Simulation summary

DFT (LDA) run on HfZr2N3 in Immm finished: calculated VBM–CBM gap = 0.0 eV
revPBE run on HfCoSi in F-43m, -2.25% biaxial strain in the (110) plane finished: calculated VBM–CBM gap = 0.0 eV
HSE06@PBE run on 1T-HfS2 in P-3m1, (0001)-plane biaxial strain: -2.4% finished: calculated VBM–CBM gap = 1.5 eV; vs experiment: unstrained HfS2 (1T, CdI2-type, P-3m1): band gap = 1.99 eV (300 K, optical absorption)
HSE06@PBE run on BaAg2S2 in P-3m1, (10-10)-plane biaxial strain: -3% finished: calculated VBM–CBM gap = 2.0 eV
DFT-PBE run on LiGaO2 in Cmmm finished: calculated VBM–CBM gap = 2.7 eV; vs experiment: LiGaO2 (Pna21): band gap = 5.2 eV
HSE06@PBE run on Al4Se3S in P3m1 finished: calculated VBM–CBM gap = 1.9 eV
RPBE run on antifluorite Li2Se finished: calculated VBM–CBM gap = 3.2 eV
DFT-PBEsol run on Ge3Si11 in Imm2, -1.5% uniaxial strain parallel to [100] finished: calculated VBM–CBM gap = 0.3 eV
DFT (LDA) run on Mg6SeSTe4 in P3 finished: calculated VBM–CBM gap = 1.9 eV
DFT-PBE run on Na6CTe in Pmmm finished: calculated VBM–CBM gap = 0.0 eV
DFT-PBEsol run on Hg5SeTe4 in Cm, (001)-plane biaxial strain: +1% finished: calculated VBM–CBM gap = 0.0 eV
DFT-PBE run on SrBaTi2O6 in Fm-3m finished: calculated VBM–CBM gap = 1.9 eV; vs experiment: Ba0.5Sr0.5TiO3 (alloy, Pm-3m): optical gap = 3.96 eV (film)